laitakarite (Bi4Se3), uniaxial [11-20] strain of +2.4%, laterally clamped
functional: GFN1-xTB (tight binding)
energy relative to the unstrained cell: 6.042 meV/atom
uniaxial stress, positive in tension: 2.820 GPa

tetragonal La2MnFe3As4 in P-4m2
functional: PBEsol+DMFT
remark: not the ground state
calculated band gap: 0.00 eV

tetradymite-type Bi2Te2Se in R-3m, -1.5% uniaxial strain along [1-100]
functional: LDA
volume: 31.0 Å³ per atom

tetragonal perovskite strontium hafnate
functional: r²SCAN
electron effective mass: 0.61 electron masses

triclinic ZnAs2F12 in P-1, under 4.5 GPa pressure
functional: HSE06+BSE
binding energy of the lowest direct exciton: 2.412 eV
energy of the lowest bright exciton: 5.474 eV
refractive index at 589 nm with excitons: 1.582

MgPb3TeSe3 in P1, on the lattice of MgCd3TeSe3
functional: PBE0
remark: doubtful: the step to a band edge, which was taken from another method's bands, may not hold here
calculated band gap: 1.01 eV

triclinic C8H20Cu2I2N4S4 in P-1
functional: HSE06+D3
lattice constant a: 7.421 Å
lattice constant b: 8.091 Å
lattice constant c: 9.371 Å
density: 2.272 g/cm³
mean distance to the nearest neighbour: 1.285 Å
shortest distance from N to its first shell of neighbours: 1.008 Å
expt.: a = 7.429, b = 8.076, c = 9.614 Å (single crystal, 296 K, single-crystal X-ray diffraction, on the paper's own axes)

rhombohedral Fe5Co2Ni in R3m
functional: PET-OMat-S (machine-learned potential)
bulk modulus: 173 GPa